Simulation summary

SOGGA gives La<sub>2</sub>Pd<sub>3</sub>ZnSb<sub>4</sub> (#115) a volume per atom of 22.2 Å^3/atom. MACE-MPA-0 (machine-learned potential) gives CuGeAsSe (R3m) a volume per atom of 22.4 Å^3/atom. EAM (force field) gives CoAgCu<sub>3</sub> (#160) a volume per atom of 13.1 Å^3/atom. PBEsol predicts that orthorhombic lanthanum titanium trioxide (#62) has a volume per atom of 12.1 Å^3/atom. In experiments on it, the volume is 12.52 Å³/atom (diffraction). rev-vdW-DF2 gives sulfur (#15) ((100) plane strained biaxially by -0.75%) a volume per atom of 24.8 Å^3/atom. As measured, unstrained S (Fddd) has a volume of 25.76 Å³/atom (298 K, diffraction). PBEsol predicts that Al<sub>3</sub>NAs<sub>2</sub> (#164) has a volume per atom of 14.6 Å^3/atom. r2SCAN gives NbW<sub>2</sub>CoAl<sub>2</sub> (#51) a volume per atom of 14.7 Å^3/atom. HSE06+D3 predicts that ordered InTe<sub>0.5</sub>Se<sub>0.5</sub> (#187) (P-6m2 site ordering, fraction of unlike pairs = 0%) has a volume per atom of 33.1 Å^3/atom. PBEsol predicts that Mg<sub>4</sub>CuO<sub>5</sub> (#87) (remark: doubtful) has a volume per atom of 9.3 Å^3/atom. PBEsol gives Li<sub>3</sub>In<sub>2</sub> (#166) a volume per atom of 18.4 Å^3/atom. Measurements on Li3In2 (R-3m) find a volume of 19.18 Å³/atom (diffraction). HSE06 predicts that Ba3NiRu2Ir3As6 (F222) (+2.4% biaxial strain in the (100) plane) has a volume per atom of 21.8 Å^3/atom. SCAN+rVV10 gives ytterbium dodecaboride (#225) a volume per atom of 8.0 Å^3/atom. When it is measured, the volume is 7.99 Å³/atom (200 K, diffraction).